Computed values

VMnZn₃N₄ (C2, monoclinic) by DFT (r2SCAN) -> E_f -0.46 eV/atom
Ga₆ScLa₂ (P6̄m2, hexagonal) by a learned potential, on a structure that the potential relaxed and DFT didn't -> mean atomic volume of the structure optimised with a machine-learned potential and not with DFT 21.45 A^3/atom, formation energy from a machine-learning potential on its own relaxed structure without DFT relaxation -0.713 eV/atom, energy relative to competing phases from a machine-learning potential, on a geometry optimized with the potential but not with DFT 12 meV/atom
Mn₂Ba₂O₅ (C2, monoclinic) by DFT (r2SCAN) -> density ρ 5.98 g/cm^3, decomposition energy (negative if stable) 34 meV/atom, cohesive energy 5.31 eV/atom
VGaO₃ (C2/m, monoclinic) by r2SCAN+U -> volume 10.5 A^3/atom
HgSe (Pnma, orthorhombic) by r2SCAN+rVV10 -> volume 27.0 A^3/atom; vs observed: HgSe (F-43m): volume 28.07 Å³/atom (diffraction)
Sn₂NiO₅ (Cmcm, orthorhombic) by r2SCAN+U+rVV10 -> net magnetization 0.00 μ_B/atom
WFeBr₃Cl₃ (Cc, monoclinic) by r2SCAN+U+rVV10 -> bulk modulus K 17 GPa
Mo₄Gd₄O₁₁ (Pbam, orthorhombic) by r2SCAN+U -> net magnetization 0.00 μ_B/atom